We ran HSE06+D3 on cubic double perovskite Ba2YTaO6 and found that its calculated lowest direct bandgap is 5.05 eV. In experiments on it, the band gap is 4.6 eV (powder, diffuse reflectance).
We ran PBEsol on rock-salt KCl [Fm-3m] and found that its stiffness matrix element C33 is 43.3 GPa, its stiffness matrix element C44 is 6.5 GPa and its stiffness matrix element C66 is 6.5 GPa. In experiments on it, the C44 is 6.2 GPa (rock-salt, single crystal, 293 K).